First-principles data

Formula  Space group  Case  Theory  Remark  Result  experiment
CsMgSb (cesium magnesium antimonide)  P4/nmm  -  GW (G0W0@r2SCAN)  -  calculated bandgap 1.8 eV  -
BiSbSe₃  P2₁/m  -  CAM-B3LYP  -  atomic volume 34 Å³/atom  -
Co-Pd-Ni compound CoPdNi₄  P3m1  -  HSE06 hybrid DFT  -  near-Fermi-level density of states (DOS, window half-width ≈ 0.2 eV) 0.336 states/eV per atom; spin polarization around the Fermi energy -31.62 %; max. atomic spin moment ms 2.041 μB  -
CrAu3  Pm-3m  -  SevenNet-l3i5 (machine-learned potential)  -  lowest zone-center optical phonon frequency (negative if imaginary) 53.26 cm^-1  -
MgLa₂SiO₆  I4/m  (001) biaxial strain, ε = +2.4%  DD-r2SCANH+SOC  -  calculated minimum vertical band gap 6.080 eV  -
Zr-W-Ni compound Zr₂WNi  P4/mmm  -  SevenNet-l3i5 (machine-learned potential)  -  atomic volume 18 Å³/atom  -
SrB2Te4  Cccm  -  mBJ  doubtful  directionally averaged hole effective mass (harmonic mean) 0.507 m_0  -
PtAgCu2  Fm-3m  -  EAM (force field)  -  atomic volume 13 Å³/atom  -
CdHg₂In₃Sb₃Te₃  Cm  -  DFT-LDA  doubtful: it includes the strain energy of another functional's geometry  heat of formation -0.1 eV per atom  -
TaAlF₆ (tantalum aluminum fluoride)  Fm3̄m  -  r2SCAN+SOC  -  directionally averaged hole effective mass (harmonic mean) 1.149 m_0  -
CuAlCl₄ (copper aluminum chloride)  I4̄  -  DFT (PBEsol)  -  heat of formation -1.2 eV per atom  -
Li₂PbGeSe₂S₂  Fmm2  -  DFT-LDA  -  directionally averaged hole effective mass (harmonic mean) 0.546 m_0; maximum zone-centre vibrational frequency of the computational cell 385.0 cm^-1  -
NbWVC3  Cm  -  DFT (PBEsol)  without LO-TO splitting  top zone-centre optical mode 717 cm^-1  -
RbCrF₆ (rubidium chromium fluoride)  R3̄  (0001) biaxial strain, ε = -3.6%  optPBE-vdW  -  max. atomic spin moment ms 0.990 μB; E(ε) − E(0) 9.662 meV per atom; average in-plane stress (tensile positive) -2.477 GPa  -
KRb₂Cu₃P₂ (potassium rubidium copper phosphide)  R3̄m  -  HSE06 hybrid DFT  -  cell parameter a 5.986 Å; c 20.07 Å; mass density 3.701 g/cc; average nearest-neighbor distance ⟨dNN⟩ 2.725 Å; mean bond length at the P site for 3-fold coordination 2.249 Å  -
Mo-Pt compound MoPt₃  I4/mmm  -  r2SCAN meta-GGA  without LO-TO splitting  top zone-centre optical mode 180 cm^-1  -
K2Li2HfSe4  C2/m  -  DFT (PBEsol)  -  Hill shear modulus 21.14 GPa; Young's modulus (Voigt–Reuss–Hill average) 52.48 GPa; Poisson's ratio (Voigt–Reuss–Hill average) 0.241; longitudinal acoustic velocity (polycrystalline average) 3.672 km/s; transverse wave speed cT in a polycrystalline solid 2.144 km/s  -
BaSrNb₂O₆ (barium strontium niobium oxide)  Fm3̄m  under an applied pressure of 10 GPa  r2SCAN meta-GGA  -  lowest zone-center optical phonon frequency (negative if imaginary) 63.55 cm^-1  -
Rh-Sn-Pb compound Rh₄Sn₃Pb₅  P4̄3m  +2.4% [110] uniaxial strain  rMS-RPBEl  -  E(ε) − E(0) 1.279 meV per atom; σ (uniaxial, tension positive) 1.032 GPa  -
Hf-Pd-In compound HfPd₂In  Fm3̄m  -  OFR2  -  atomic volume 17 Å³/atom  -
MgO2  Pa-3  -3% biaxial strain in the (001) plane, other dimensions held  GW (G0W0@HSE06)  -  calculated bandgap 8.7 eV  MgO2 (Pa-3): optical gap 4.41 eV (nanostructure, UV-Vis absorption)
Mg₂TaN₃ (magnesium tantalum nitride)  C2/m  -  HSE06 hybrid DFT  -  calculated bandgap 2.2 eV  -
Ba₂Zn₄BiP₃ (barium zinc bismuth phosphide)  C222  -  DFT (PBEsol)  -  atomic volume 22 Å³/atom  -
In₂Al₃P₅ (indium aluminum phosphide)  I4̄m2  -  r2SCAN meta-GGA  -  heat of formation -0.6 eV per atom  -